Calculated properties

When Ba<sub>3</sub>Sb<sub>2</sub>O (Pbam) is calculated with r2SCAN+rVV10, the calculated change in the smallest direct energy gap per unit volumetric strain is -1.35 eV and the bulk modulus is 35.1 GPa.

When CaLaCuSe<sub>3</sub> (Cmcm) is calculated with r2SCAN+rVV10, the calculated change in the smallest direct energy gap per unit volumetric strain is -0.36 eV and the bulk modulus is 50.5 GPa.

We ran DFT-r2SCAN on TaRuAs (F-43m) and found that its calculated change in the smallest direct energy gap per unit volumetric strain is -8.25 eV and its bulk modulus is 207 GPa.

When MnP<sub>2</sub>O<sub>6</sub> (manganese(II) metaphosphate) (C2/c) is calculated with r2SCAN+U, the calculated change in the smallest direct energy gap per unit volumetric strain is 0.44 eV, the normalized volume derivative of the magnetic moment, (V/M)(dM/dV) is 0.02 and the bulk modulus is 75.4 GPa.

We ran r2SCAN+rVV10 on KMnAs (P4/nmm) and found that its calculated change in the smallest direct energy gap per unit volumetric strain is -2.55 eV, its normalized volume derivative of the magnetic moment, (V/M)(dM/dV) is 0.20 and its bulk modulus is 32.3 GPa.

When BiFe<sub>2</sub>ScO<sub>6</sub> (R3) is calculated with r2SCAN+U, the calculated change in the smallest direct energy gap per unit volumetric strain is -0.41 eV, the normalized volume derivative of the magnetic moment, (V/M)(dM/dV) is 0.15 and the bulk modulus is 156 GPa.

When CuF3 (Im-3) is calculated with DFT-r2SCAN, the calculated change in the smallest direct energy gap per unit volumetric strain is -0.98 eV, the normalized volume derivative of the magnetic moment, (V/M)(dM/dV) is -0.38 and the bulk modulus is 62.2 GPa.

We ran DFT-r2SCAN on Na2Si2S5 (Cmcm) and found that its calculated change in the smallest direct energy gap per unit volumetric strain is 1.50 eV and its bulk modulus is 20.9 GPa.

We ran DFT-r2SCAN on BiTa3(PO4)6 (R3) and found that its calculated change in the smallest direct energy gap per unit volumetric strain is -0.44 eV and its bulk modulus is 57.7 GPa.

We ran r2SCAN+rVV10 on C<sub>2</sub>HK<sub>5</sub>N<sub>4</sub> (P4/ncc) and found that its calculated change in the smallest direct energy gap per unit volumetric strain is -5.02 eV and its bulk modulus is 30.1 GPa.

When Sr<sub>2</sub>CoIrO<sub>6</sub> (P-1) is calculated with r2SCAN+U, the calculated change in the smallest direct energy gap per unit volumetric strain is 0.25 eV, the normalized volume derivative of the magnetic moment, (V/M)(dM/dV) is 0.18 and the bulk modulus is 145 GPa.

When alpha-triphosphorus pentanitride (C2/c) is calculated with DFT-r2SCAN, the calculated change in the smallest direct energy gap per unit volumetric strain is -4.32 eV and the bulk modulus is 150 GPa. Experimentally, P3N5 (Imm2) has a bulk modulus of 116 GPa (powder, synchrotron XRD in a diamond anvil cell to 32.6 GPa).

When Zr6O11 (Pmm2) is calculated with DFT-r2SCAN, the calculated change in the smallest direct energy gap per unit volumetric strain is 0.55 eV and the bulk modulus is 175 GPa.

We ran DFT-r2SCAN on Ba<sub>3</sub>Sc<sub>2</sub>O<sub>5</sub>Te (P4/mmm) and found that its calculated change in the smallest direct energy gap per unit volumetric strain is -3.31 eV and its bulk modulus is 76.6 GPa.

When BiHfNbO<sub>6</sub> (P4<sub>2</sub>nm) is calculated with DFT-r2SCAN, the calculated change in the smallest direct energy gap per unit volumetric strain is 1.65 eV and the bulk modulus is 185 GPa.

When La<sub>2</sub>AlCrO<sub>6</sub> (C2/m) is calculated with r2SCAN+U, the calculated change in the smallest direct energy gap per unit volumetric strain is -2.84 eV, the normalized volume derivative of the magnetic moment, (V/M)(dM/dV) is 0.17 and the bulk modulus is 196 GPa.

We ran r2SCAN+rVV10 on Ga2AlAsTe3 (Cm) and found that its calculated change in the smallest direct energy gap per unit volumetric strain is -4.29 eV and its bulk modulus is 43.4 GPa.

When CuScSnS<sub>3</sub> (P2<sub>1</sub>/m) is calculated with DFT-r2SCAN, the calculated change in the smallest direct energy gap per unit volumetric strain is 0.43 eV and the bulk modulus is 48.9 GPa.

When α-BaZr(PO<sub>4</sub>)<sub>2</sub> (C2/m) is calculated with DFT-r2SCAN, the calculated change in the smallest direct energy gap per unit volumetric strain is -1.24 eV and the bulk modulus is 52.6 GPa.

We ran r2SCAN+rVV10 on C<sub>6</sub>H<sub>8</sub>CoO<sub>4</sub> (P2/c) and found that its calculated change in the smallest direct energy gap per unit volumetric strain is 0.78 eV, its normalized volume derivative of the magnetic moment, (V/M)(dM/dV) is 0.07 and its bulk modulus is 19.4 GPa.

When BiIn2Se4 (P4/nnc) is calculated with r2SCAN+rVV10, the calculated change in the smallest direct energy gap per unit volumetric strain is -0.57 eV and the bulk modulus is 21.1 GPa.

When Ca2Cr2O5 (Ima2) is calculated with r2SCAN+U, the calculated change in the smallest direct energy gap per unit volumetric strain is 0.95 eV, the normalized volume derivative of the magnetic moment, (V/M)(dM/dV) is 0.17 and the bulk modulus is 139 GPa.

When CuMg(SeO3)2 (C2/m) is calculated with DFT-r2SCAN, the calculated change in the smallest direct energy gap per unit volumetric strain is 0.11 eV, the normalized volume derivative of the magnetic moment, (V/M)(dM/dV) is -0.02 and the bulk modulus is 44.8 GPa.

We ran DFT-r2SCAN on K<sub>2</sub>H<sub>2</sub>P<sub>2</sub>O<sub>6</sub>·2H<sub>2</sub>O (P2<sub>1</sub>/c) and found that its calculated change in the smallest direct energy gap per unit volumetric strain is -4.69 eV and its bulk modulus is 28.7 GPa.

When MgP8N14 (Cmcm) is calculated with DFT-r2SCAN, the calculated change in the smallest direct energy gap per unit volumetric strain is 0.26 eV and the bulk modulus is 124 GPa.

We ran r2SCAN+rVV10 on BaTaNbS<sub>6</sub> (P3) and found that its calculated change in the smallest direct energy gap per unit volumetric strain is 1.62 eV and its bulk modulus is 28.6 GPa.

We ran DFT-r2SCAN on Sn(SO4)2 (P21/c) and found that its calculated change in the smallest direct energy gap per unit volumetric strain is -7.85 eV and its bulk modulus is 52.6 GPa.

When Ga4GeSb2Te (I-42m) is calculated with r2SCAN+rVV10, the calculated change in the smallest direct energy gap per unit volumetric strain is -5.94 eV and the bulk modulus is 55.5 GPa.

We ran r2SCAN+rVV10 on Mo<sub>3</sub>Se<sub>2</sub>S<sub>4</sub> (P-6m2) and found that its calculated change in the smallest direct energy gap per unit volumetric strain is -1.58 eV and its bulk modulus is 35.5 GPa.

We ran DFT-r2SCAN on Bi2(SO4)3 (P21/c) and found that its calculated change in the smallest direct energy gap per unit volumetric strain is -0.04 eV and its bulk modulus is 22.5 GPa.

We ran DFT-r2SCAN on Ag<sub>3</sub>PdSc<sub>3</sub>O<sub>8</sub> (C2/m) and found that its calculated change in the smallest direct energy gap per unit volumetric strain is -1.03 eV and its bulk modulus is 91.9 GPa.

When C<sub>6</sub>H<sub>8</sub>MnN<sub>2</sub>O<sub>4</sub>S (Cmcm) is calculated with r2SCAN+rVV10, the calculated change in the smallest direct energy gap per unit volumetric strain is 5.62 eV, the normalized volume derivative of the magnetic moment, (V/M)(dM/dV) is -0.02 and the bulk modulus is 26.7 GPa.